First-principles data

r²SCAN run on AgPdSn2 (P-3m1, No. 164) finished: bulk modulus = 85 GPa
PW91 run on cubic ZnSe, +0.75% (001) biaxial strain finished: hole mass (harmonic mean over directions) = 0.212 m_e, energy relative to the unstrained cell = 0.543 meV/atom, mean in-plane stress, positive in tension = 0.546 GPa; vs expt.: unstrained ZnSe (zincblende, F-43m): hole mass 0.6 m_e
GGA-PBEsol run on LaScInN3 (I4mm, No. 107) finished: volume = 14 Å³/atom
GW (G₀W₀@PBE) run on cooperite (PtS) finished: computed band gap = 1.1 eV; vs expt.: band gap 0.64 eV (tetragonal, B17, polycrystal, thermal gap, p-type)
SevenNet-l3i5 (machine-learned potential) run on L10 PtCd finished: volume = 18 Å³/atom
PET-OMAD-S (machine-learned potential) run on Heusler ScCu2Ga (Fm-3m) finished: volume = 14 Å³/atom; vs expt.: volume 14.59 Å³/atom (diffraction)
GGA-PBEsol run on NbMoRhAl (P4mm) finished: volume = 15 Å³/atom
LDA (VWN) run on YRu3B2 (P6/mmm, No. 191) finished: density of states within about 0.4 eV of the Fermi level = 0.679 states/eV per atom
MEAM (force field) run on C (Fd-3m), +1.6% uniaxial strain along [001] (remark: without LO-TO splitting) finished: highest zone-center phonon frequency = 747 cm-1; vs expt.: unstrained C (diamond, Fd-3m): highest zone-centre phonon 1332.3 cm⁻¹ (triply degenerate, only first-order mode, Raman)
r²SCAN run on bcc W, under biaxial strain of +2% in the (111) plane, other dimensions fixed finished: resistivity times mean free path, ρλ (in the basal plane) = 9.579 10⁻¹⁶ Ω m², resistivity times mean free path, ρλ (along c) = 9.596 10⁻¹⁶ Ω m², energy relative to the unstrained cell = 27.29 meV/atom, mean in-plane stress, positive in tension = 13.12 GPa
MACE-MPA-0 (machine-learned potential) run on RuIrGeSi (P4mm, No. 99) (remark: without LO-TO splitting) finished: highest zone-center phonon frequency = 351 cm-1
r²SCAN run on hexagonal NiSe finished: elastic constant C33 = 174.0 GPa, elastic constant C44 = 17.64 GPa, Poisson's ratio (Hill average) = 0.410, longitudinal speed of sound in a polycrystal = 4.574 km/s, transverse speed of sound in a polycrystal = 1.785 km/s, elastic Debye temperature = 243.2 K